With DFT (PBEsol), we obtain for ordered Sr3Si0.75Ge0.25O (Pm) (-1.5% [001] uniaxial strain) a ΔE vs. the undeformed cell of 1.442 meV/atom and a σ (uniaxial, tension positive) of -1.214 GPa. Calculations on Ru2PtNiAl4 (P4mm) with HSE06 hybrid DFT yield a cell volume per atom of 13.1 Å³ per atom. Calculations on Li2CaNb2O7 (I4/mmm) with r2SCAN meta-GGA yield a hole effective mass mh* harmonically averaged over directions of 1.717 m₀. Calculations on VMo2O8 (P-3m1) with rev-vdW-DF2 yield an E_form of -2.18 eV atom⁻¹. With r2SCAN meta-GGA, we obtain for Tl2MgBr2Cl2 (I4/mmm) an effective mass of electrons of 0.47 m₀. Calculations on Sr2CaBr6 (C2/m) (+1.5% [001] uniaxial strain) with DFT-LDA yield a calculated Eg of 3.92 eV. With HSE06 hybrid DFT, we obtain for ordered Hf0.5Zr0.5CoCuZn (P-4m2) a calculated Eg of 0.00 eV. Calculations on CdSiN2 (I-42d) (+1.2% (001) biaxial strain) with GLLB-SC yield an effective mass of electrons of 0.32 m₀. Calculations on Au2CdGeS3Se (Cm) with DFT (PBEsol) (remark: without LO-TO splitting) yield a highest Γ-point phonon frequency of 361 cm^-1. With r2SCAN meta-GGA, we obtain for ordered Al2Si0.5Ge0.5S5 (P1) (remark: doubtful) a hole effective mass mh* harmonically averaged over directions of 1.173 m₀. Calculations on HfSTe (F-43m) with LAK yield a calculated minimum direct band gap of 0.257 eV. Calculations on ordered Cd0.5Hg0.5Se0.5Te0.5 (Pmm2) (+3% (010) biaxial strain) with LAK yield a cell volume per atom of 35.5 Å³ per atom. Calculations on TlInSe (C2/m) (+0.5% (001) biaxial strain) with DFT (PBEsol) yield a cell volume per atom of 28.3 Å³ per atom. With DFT (PBEsol), we obtain for Cr2Ti3O8 (C2/m) (same cell size and shape as Cu2Ti3O8) a DOS within ~0.4 eV of EF of 0.325 states/eV per atom, a spin polarisation of the electronic states near the Fermi level of 37.26 % and a largest local magnetic moment (spin contribution) of 3.134 Bohr magnetons. With PET-MAD-S 1.6 (machine-learned potential), we obtain for Sc2Sn (P4/nmm) an E_form of -0.63 eV atom⁻¹. With HSE06 hybrid DFT, we obtain for V2CoIrSi2 (P-4m2) (+2% [110] uniaxial strain) a calculated minimum direct band gap of 1.238 eV, a ΔE vs. the undeformed cell of 3.816 meV/atom and a σ (uniaxial, tension positive) of 4.338 GPa. Calculations on ZrPdAuIn (F-43m) with TM yield a DOS within ~0.2 eV of EF of 0.435 states/eV per atom and an average Fermi velocity of 5.695 10⁵ m/s. With EAM (force field), we obtain for Pd2Pt3Ni2 (I4mm) (remark: without LO-TO splitting) a highest Γ-point phonon frequency of 262 cm^-1. Calculations on C4H4N8O2 (P21/c) (pressure: 3 GPa) with HSE06+D3(BJ) yield a lowest zone-centre optic mode frequency (negative when imaginary) of 62.52 cm^-1. Calculations on Co7Ni (Fm-3m) with r2SCAN meta-GGA yield a cell volume per atom of 10.7 Å³ per atom. In experiments on Cu2ZnSnS4 (I-4), the volume is 20.02 Å³/atom (293 K, diffraction). With SevenNet-l3i5 (machine-learned potential), we obtain for Cu2ZnSnS4 (Pmn21) a cell volume per atom of 20.4 Å³ per atom. With HSE06 hybrid DFT, we obtain for ZnB2SiO6 (R-3) (same cell size and shape as NiB2SiO6) a calculated minimum direct band gap of 7.644 eV. Calculations on CdWN2 (P63/mmc) with MACE-MPA-0 (machine-learned potential) (remark: doubtful: it relaxed to a cell whose proportions differ from the given one's by over 8%) yield an E_form of -0.04 eV atom⁻¹. With GAM, we obtain for Sc2FeAl4Ge2 (I4/mmm) an E_form of -0.19 eV atom⁻¹.